When Zr$_3$RhFe$_2$Al$_3$ (space group P-62m, No. 189) is calculated with r²SCAN+rVV10, the D(E) averaged from about 0.2 eV below to about 0.2 eV above E$_F$ is 0.722 states/eV per atom.

When Ge4SSe2Te (space group I-4m2) is calculated with r2SCAN, the heat of formation is -0.06 eV atom⁻¹.

We ran r2SCAN on Pt$_4$NiCu$_5$ (space group P4/mmm, No. 123) (-1% biaxial strain in the (001) plane) and found that its average volume per atom is 13.0 Å³ per atom.

When KLaHf$_2$O$_6$ (space group P4/mmm, No. 123) is calculated with MACE-MPA-0 (machine-learned potential) (remark: without LO-TO splitting), the ω$_{max}$(Γ) is 769 cm-1.

We ran r2SCAN on FePt$_3$Ni$_2$ (space group Cmmm, No. 65) and found that its net spin moment is 1.06 μB per atom.

When ordered NaSe$_{0.5}$S$_{0.5}$ (space group P6$_3$mc, No. 186) (+1.6% biaxial strain in the (10-10) plane) is calculated with PET-OMat-S (machine-learned potential), the average volume per atom is 24.9 Å³ per atom.

We ran PBEsol on NaCdF$_3$ (space group R3c, No. 161) and found that its average volume per atom is 14.4 Å³ per atom.

We ran EV93 on CdTiVO4 (space group Cm) and found that its D(E) averaged from about 0.2 eV below to about 0.2 eV above E$_F$ is 0.359 states/eV per atom, its electron spin polarization in an energy window around E$_F$ is 47.78 % and its maximum local spin moment is 2.226 Bohr magnetons.

We ran PBEsol on LiMgPtBi (space group F-43m, No. 216) and found that its softest optical mode frequency at q = 0 (negative if unstable) is 80.08 cm-1.

We ran PBEsol on PdAg$_2$Te (space group Cmcm, No. 63) (remark: without LO-TO splitting) and found that its ω$_{max}$(Γ) is 223 cm-1.

When NiTa2Cl12 (space group P-1) (-3.6% uniaxial strain along [100]) is calculated with r²SCAN+rVV10, the unit cell dimension a is 5.799 Å, the unit cell dimension b is 6.474 Å, the unit-cell edge length c is 10.71 Å, the density is 4.090 g/cm^3, the average nearest-neighbor distance ⟨d$_{NN}$⟩ is 2.329 Å and the shortest Ta–neighbor distance in the first coordination shell is 2.259 Å.

We ran LDA on YIr2Si2 (space group P4/nmm) and found that its computed E$_{gap}$ is 0.00 eV. As measured, it has a band gap of 0 eV (a metal, no gap).

We ran r2SCAN on Ag$_3$HfRh$_8$ (space group P3m1, No. 156) and found that its density is 11.71 g/cm^3, its average nearest-neighbor distance ⟨d$_{NN}$⟩ is 2.656 Å, its unit cell dimension a is 5.108 Å, its unit-cell edge length c is 8.318 Å and its mean distance between the silver site and the 16 closest atoms is 3.021 Å.

We ran optB86b-vdW on Ir$_2$CoAl$_2$ (space group I4/mmm, No. 139) and found that its D(E) averaged from about 0.2 eV below to about 0.2 eV above E$_F$ is 1.222 states/eV per atom, its electron spin polarization in an energy window around E$_F$ is -63.89 % and its maximum local spin moment is 1.758 Bohr magnetons.

When Sc2FeIn (space group P4/mmm) is calculated with r2SCAN (remark: without LO-TO splitting), the ω$_{max}$(Γ) is 304 cm-1.

When WMnFeZn (space group F-43m, No. 216) (on the lattice of WMnFeAl) is calculated with LDA, the net spin moment is 0.17 μB per atom.